Computed values

compound & symmetry & case & theory & remark & volume [Å³/atom] & experimental value \\
\hline
C$_{5}$H$_{5}$NO$_{3}$ & Pnma & pressurized to 4 GPa & rVV10 & - & 8 & C5H5NO3 (Pnma) at ambient pressure: volume 10.29 Å³/atom (293 K, diffraction) \\
B$_{3}$N$_{2}$As & P3m1 & - & rSCAN & - & 8 & - \\
hcp Ta & P63/mmc & - & r2SCAN meta-GGA & - & 18 & Ta (P-421m): volume 18.34 Å³/atom (diffraction) \\
SrCoSn2Ge & I4mm & - & GGA-PBEsol & - & 22 & - \\
AlBiTe & Cmc2$_{1}$ & - & GGA-PBEsol & - & 32 & - \\
SmAuGe & Cmc2$_{1}$ & -3% isotropic strain within the (0001) plane & GGA-PBEsol & - & 22 & - \\
Hf$_{6}$AlGaP & P$\bar{6}$ & - & MACE-MPA-0 (machine-learned potential) & - & 19 & - \\
WP (tungsten phosphide) & P6$_{3}$/mmc & - & MACE-MPA-0 (machine-learned potential) & - & 18 & WP (Pnma): volume 14.39 Å³/atom (diffraction) \\
Hf$_{2}$Mn$_{2}$N & Cmmm & - & PET-OMat-S (machine-learned potential) & - & 14 & - \\
PtCu5Al4 & P3m1 & - & SevenNet-l3i5 (machine-learned potential) & - & 14 & - \\
Mn$_{2}$B$_{2}$Ga & Cmmm & - & GGA-PBEsol & - & 9 & - \\
HfTi$_{2}$Cr$_{2}$N$_{5}$ & R$\bar{3}$m & - & HSE06 hybrid DFT & not the ground state & 10 & - \\
Ru$_{5}$Ni$_{2}$Si$_{2}$Ge$_{2}$ & P3m1 & - & r2SCAN meta-GGA & - & 13 & - \\
C8H8OSe2 & P-1 & at 1 GPa & r²SCAN+D3(BJ) & - & 10 & - \\
CsPbBr$_{3}$ (cesium lead tribromide) & Cmcm & - & PET-OMat-S (machine-learned potential) & - & 41 & CsPbBr3 (Pnma): volume 39.83 Å³/atom (diffraction) \\
SrAg$_{3}$ & Pmmn & - & r2SCAN meta-GGA & - & 24 & - \\
PdNiGe$_{2}$ & P2$_{1}$/m & [001] axis strained uniaxially by -3.6% & rev-vdW-DF2 & - & 15 & - \\
Hf$_{6}$Co$_{4}$Cu$_{5}$Au & Amm2 & pressurized to 4 GPa & HSE06 hybrid DFT & - & 15 & - \\
C$_{5}$FeO$_{5}$ & C2/c & +1.2% isotropic strain within the (100) plane & r²SCAN+rVV10 & - & 15 & unstrained C5FeO5 (C2/c): volume 16.01 Å³/atom (diffraction) \\
In2SnN & P63/mmc & - & optPBE-vdW & - & 21 & - \\
Ag$_{2}$InSbSe$_{4}$ & Cccm & - & SevenNet-0 (machine-learned potential) & - & 24 & - \\
Sc$_{3}$RuIr$_{2}$Al$_{3}$ & P$\bar{6}$2m & - & PET-OMAD-S (machine-learned potential) & - & 16 & - \\
FeNiCu2 & I-4m2 & - & GGA-PBEsol & - & 11 & - \\
NaAg2AlCl6 & R3 & - & GGA-PBEsol & - & 22 & - \\
Ba$_{2}$ZnMg & Imm2 & - & DFT-LDA & - & 31 & - \\
AuGaSe$_{2}$ & R$\bar{3}$m & - & r2SCAN meta-GGA & - & 24 & - \\
36H-silicon carbide & - & [0001] axis strained uniaxially by +4.5% & EDIP (force field) & - & 11 & unstrained SiC (P3m1): volume 10.33 Å³/atom (diffraction) \\
Cu2Ga4S6IBr & P1 & at 6 GPa & CHGNet 0.3.0 (machine-learned potential) & - & 20 & - \\
CrAu2 & I4/mmm & +2.4% uniaxial strain along [001] & DFT-LDA & - & 16 & - \\
MoC & F-43m & - & OFR2 & - & 13 & - \\
Sn$_{3}$GeO$_{8}$ & Pmmm & - & rigid-ion Morse (force field) & - & 11 & - \\
Mg$_{2}$Ti$_{4}$CN & P$\bar{3}$m1 & - & PET-OMAD-S (machine-learned potential) & - & 15 & - \\